DFT results

formula & symmetry & system & functional & calculated band gap [eV] & observed \\
\hline
LaTa3O9 & C2/m & - & HSE06@PBE & 4.17 & LaTa3O9 (perovskite): band gap = 3.87 eV \\
ordered In0.8Ga0.2P & Imm2 & +1.5% uniaxial strain along [001] & HSE06@PBE & 1.41 & unstrained In0.8Ga0.2P (alloy, F-43m): band gap = 1.54 eV (single crystal, 300 K, direct, absorption) \\
PbSc2ZrO6 & P4/mmm & - & PBEsol & 0.91 & - \\
Pt3PdSi4 & Pm & -0.75% uniaxial strain along [100] & PBEsol & 0.00 & - \\
PbTiCSn & Pmm2 & at 2 GPa & LDA & 0.00 & - \\
W4Mo3 & Fmm2 & +2% uniaxial strain along [010], other dimensions held & PBEsol & 0.00 & - \\
WMoSe4 & P-6m2 & +2% biaxial strain in the (0001) plane & HSE06@PBE & 1.17 & Mo0.5W0.5Se2 (monolayer, P63/mmc): optical gap = 1.63 eV (monolayer, 12 K, photoluminescence) \\
AlVO2Se2 & Cmmm & on the lattice of AlTaO2Se2 & PW91 & 0.00 & - \\
rubidium bromide (RbBr) & P63/mmc & - & PBE0 & 5.88 & RbBr (Fm-3m): band gap = 7.7 eV (single crystal) \\
HfZr3S8 & I-42m & - & HSE06@PBE & 1.97 & - \\
Mg2ZnO3 & P-3m1 & -1% biaxial strain in the (11-20) plane & HSE06@PBE & 5.07 & - \\
MgZnSSe & P3m1 & - & HSE06 & 2.68 & - \\